DFT results

Compound  Space group  System  Theory  Remark  Result  measured
Li2Be2PAs  No. 99  -  DFT-r2SCAN  -  isotropic average of the lattice thermal conductivity tensor at 300 K 6.827 W/m·K; in-plane (⊥ c) lattice thermal conductivity at 300 K 8.090 W/m·K; orientation-averaged phonon thermal conductivity at 300 K for isotopically pure material 6.864 W/m·K  -
C5H3ClN2O2  No. 1  at 6 GPa  SevenNet-0+D3(BJ) (machine-learned potential)  -  softest optical mode frequency at q = 0 (negative if unstable) 71.15 1/cm  -
LaNi2Al3  P6/mmm  -  DFT-PBEsol  -  cell volume per atom 16.5 Å^3/atom  LaNi2Al3 (Cmcm): volume 17.06 Å³/atom (diffraction)
post-perovskite MgGeO3  Cmcm  +0.75% uniaxial strain along [010]  PET-OMat-S (machine-learned potential)  -  cell volume per atom 9.5 Å^3/atom  unstrained MgGeO3 (C2/c): volume 10.88 Å³/atom (293 K, diffraction)
Cd2HfO4  No. 65  -  MACE-MPA-0 (machine-learned potential)  -  cell volume per atom 14.2 Å^3/atom  -
Ga4N2AsSb  No. 25  -  DFT-HSE06  -  cell volume per atom 18.4 Å^3/atom  -
LiYAuIn  No. 216  in the unit cell of LiYAuAl  M06-SX  -  calculated smallest valence-to-conduction band gap at the same k-point 1.430 eV  -
Sc4Al3GaO12  No. 2  -  DFT-HSE06  -  calculated Eg 6.67 eV  -
MgBeSn2P2As2  No. 1  -  DFT-PBEsol  doubtful  static dielectric constant κ 14.4  -
SrTa2O6 (strontium metatantalate)  No. 12  -  vdW-DF2  -  cell volume per atom 15.7 Å^3/atom  SrTa2O6 (Pnma): volume 13.12 Å³/atom (diffraction)
Ag2ZnSiSe2S2  No. 5  -  DFT-r2SCAN  -  cell volume per atom 22.4 Å^3/atom  -
vanadium aluminum carbide MAX phase  No. 194  (10-10) plane strained biaxially by -1.5%, remaining dimensions unchanged  optPBE-vdW  -  DOS within ~0.2 eV of EF 0.569 states/eV per atom; strain energy per atom 7.427 meV per atom; mean in-plane stress (negative in compression) -6.694 GPa  -
Au4H4SeS3  No. 8  (100) plane strained biaxially by -2.4%, remaining dimensions unchanged  rVV10  -  strain energy per atom 4.170 meV per atom; mean in-plane stress (negative in compression) -1.549 GPa  -
CrO2  Fm-3m  on the lattice of WO2  PET-OMat-S (machine-learned potential)  -  softest optical mode frequency at q = 0 (negative if unstable) 275.5 1/cm  -
Sb2Se2Te  No. 160  -1% uniaxial deformation along [0001]  PET-OMat-S+D3(BJ) (machine-learned potential)  -  softest optical mode frequency at q = 0 (negative if unstable) 51.30 1/cm  -
GaAl2P2N  No. 44  -  HSEsol  -  calculated Eg 1.55 eV  -
CsRb2TcO4  No. 82  -  HISS  -  calculated smallest valence-to-conduction band gap at the same k-point 3.262 eV; shear modulus (VRH average) 9.14 GPa; modulus of elasticity (Hill average) 24.71 GPa; stiffness matrix element C11 61.28 GPa; stiffness matrix element C12 20.23 GPa; stiffness matrix element C13 24.08 GPa  -
Cu2TlAlS3Se  No. 1  -  DFT-PBEsol  without LO-TO splitting  highest phonon wavenumber at q = 0 (without LO–TO splitting) 406 1/cm  -
In2AlSbAs2  No. 8  -  PET-OMAD-S (machine-learned potential)  -  softest optical mode frequency at q = 0 (negative if unstable) 46.95 1/cm  -
Th3Se3H3IBr2  No. 8  -  SevenNet-0+D3(BJ) (machine-learned potential)  without LO-TO splitting  highest phonon wavenumber at q = 0 (without LO–TO splitting) 1096 1/cm  -
ordered SnS0.4Se0.6  No. 139  -  DFT-r2SCAN  -  formation energy from the elements -0.40 eV/atom  -
KAg3ZrSe4  No. 215  +1.6% uniaxial deformation along [110]  DFT-HSE06  without LO-TO splitting  highest phonon wavenumber at q = 0 (without LO–TO splitting) 283 1/cm  -
BaCaBi2O4I2  No. 38  +3% biaxial strain parallel to (001)  DFT-r2SCAN  without LO-TO splitting  highest phonon wavenumber at q = 0 (without LO–TO splitting) 512 1/cm  -
Pd3PtSn4  No. 6  -  DFT-r2SCAN  -  cell volume per atom 19.5 Å^3/atom  -
Sr4SeS2Te  No. 47  -  DFT-r2SCAN  -  cell volume per atom 31.1 Å^3/atom  -
chalcopyrite Ga0.5Al0.5P  -  +1.5% biaxial strain parallel to (001)  DFT-r2SCAN  -  lattice strain Δd/d0 of the (001) planes -1.403 %  -
Mg2ZnAl6  No. 12  -  optPBE-vdW  -  DOS within ~0.2 eV of EF 0.351 states/eV per atom  -
In2ZrF6  No. 12  +1% uniaxial deformation along [100]  DFT-r2SCAN  -  softest optical mode frequency at q = 0 (negative if unstable) 30.34 1/cm; long-wavelength refractive index n∞ averaged over polarisation directions 1.778  -
Mo3Rh2Pt  No. 187  -  DFT-r2SCAN  -  cell volume per atom 14.8 Å^3/atom  -
Hf2N2Se  No. 194  -  DFT-r2SCAN  -  electron band mass 0.42 m_0  -
HfPtPd2  No. 123  -  DFT-PBEsol  -  cell volume per atom 15.5 Å^3/atom  -
Na2SiGeH6  No. 6  -  DFT-r2SCAN  -  softest optical mode frequency at q = 0 (negative if unstable) 62.21 1/cm; direction-averaged optical dielectric constant 3.903; long-wavelength refractive index n∞ averaged over polarisation directions 1.976  -